Computed values

orthorhombic Ga<sub>6</sub>AlAsSb<sub>6</sub> [Imm2], +1% axial strain along [100] at fixed cross-section / HSE06 (remark: without LO-TO splitting) / highest optical phonon frequency at Γ: 326 cm-1
orthorhombic AlBNP [Pmc2<sub>1</sub>], under biaxial strain of +3% in the (100) plane / r2SCAN (remark: without LO-TO splitting) / highest optical phonon frequency at Γ: 837 cm-1
tetragonal TiVPd<sub>2</sub>Si<sub>4</sub> [P4/mmm] / PBEsol (remark: without LO-TO splitting) / highest optical phonon frequency at Γ: 352 cm-1
trigonal Pb<sub>2</sub>HgZn<sub>3</sub>O<sub>6</sub> [P3m1] / MACE-MPA-0 (machine-learned potential) (remark: without LO-TO splitting) / highest optical phonon frequency at Γ: 497 cm-1
monoclinic NbAs<sub>2</sub> [C2/m], under biaxial strain of +0.5% in the (001) plane / optPBE-vdW (remark: without LO-TO splitting) / highest optical phonon frequency at Γ: 272 cm-1 [observed: unstrained NbAs2 (monoclinic, C2/m): highest zone-centre phonon 300 cm⁻¹ (single crystal, 10 K, polarized Raman scattering)]
monoclinic Cu<sub>2</sub>HgGeS<sub>2</sub>Te<sub>2</sub> [C2], under biaxial strain of +1% in the (010) plane / r2SCAN (remark: without LO-TO splitting) / highest optical phonon frequency at Γ: 327 cm-1
tetragonal Cs<sub>2</sub>TaOCl<sub>5</sub> [I4mm] / r2SCAN (remark: without LO-TO splitting) / highest optical phonon frequency at Γ: 924 cm-1
tetragonal CsAgC<sub>2</sub> [P4/mmm] / PBEsol (remark: without LO-TO splitting) / highest optical phonon frequency at Γ: 1974 cm-1 [observed: CsAgC2 (P42/mmc): highest zone-centre phonon 1965 cm⁻¹ (powder, Raman)]
cubic K<sub>2</sub>HfWO<sub>6</sub> [Fm-3m] / HSE06 (remark: without LO-TO splitting) / highest optical phonon frequency at Γ: 934 cm-1
tetragonal CoNi<sub>3</sub> [I4/mmm] / PBEsol (remark: without LO-TO splitting) / highest optical phonon frequency at Γ: 289 cm-1
monoclinic ScHOSe [P2<sub>1</sub>/m] / MACE-MPA-0+D3(BJ) (machine-learned potential) (remark: without LO-TO splitting) / highest optical phonon frequency at Γ: 3274 cm-1
tetragonal TaAu [P4/mmm], at the lattice parameters of TaPt / HISS (remark: without LO-TO splitting) / highest optical phonon frequency at Γ: 184 cm-1
trigonal Na<sub>2</sub>SnF<sub>6</sub> [P-31m] / r2SCAN (remark: without LO-TO splitting) / highest optical phonon frequency at Γ: 572 cm-1
tetragonal TiTa<sub>7</sub> [P4/mmm] / PET-OMat-S (machine-learned potential) (remark: without LO-TO splitting) / highest optical phonon frequency at Γ: 194 cm-1
hexagonal VAg<sub>2</sub> [P6/mmm] / SevenNet-0 (machine-learned potential) (remark: not the ground state; without LO-TO splitting) / highest optical phonon frequency at Γ: 209 cm-1
tetragonal AgPbSeF [P4/nmm] / r2SCAN (remark: without LO-TO splitting) / highest optical phonon frequency at Γ: 255 cm-1
hcp Co [P63/mmc] / LDA (remark: without LO-TO splitting) / highest optical phonon frequency at Γ: 276 cm-1
trigonal In<sub>4</sub>Al<sub>2</sub>PAs<sub>5</sub> [P3m1] / PET-OMAD-S (machine-learned potential) (remark: without LO-TO splitting) / highest optical phonon frequency at Γ: 361 cm-1
monoclinic Zr<sub>2</sub>CoGe [P2<sub>1</sub>/m] / PBEsol (remark: without LO-TO splitting) / highest optical phonon frequency at Γ: 242 cm-1
ZrPdGa [P-6m2] / PET-OMat-S (machine-learned potential) (remark: without LO-TO splitting) / highest optical phonon frequency at Γ: 214 cm-1
trigonal CaNi<sub>2</sub>AgZn<sub>2</sub> [P-3m1] / HSE03 (remark: without LO-TO splitting) / highest optical phonon frequency at Γ: 212 cm-1
SeF4 [P21], at 0.5 GPa / rVV10 (remark: without LO-TO splitting) / highest optical phonon frequency at Γ: 659 cm-1
CsSrH2F [P4/mmm], at 1.5 GPa / r2SCAN+D3(BJ)-ATM (remark: without LO-TO splitting) / highest optical phonon frequency at Γ: 1176 cm-1
monoclinic MgLa<sub>2</sub>TiO<sub>6</sub> [C2/m], +2.4% axial strain along [001] at fixed cross-section / r2SCAN (remark: without LO-TO splitting) / highest optical phonon frequency at Γ: 701 cm-1 [observed: unstrained MgLa2TiO6 (P21/c): highest zone-centre phonon 722.2 cm⁻¹ (powder, Raman)]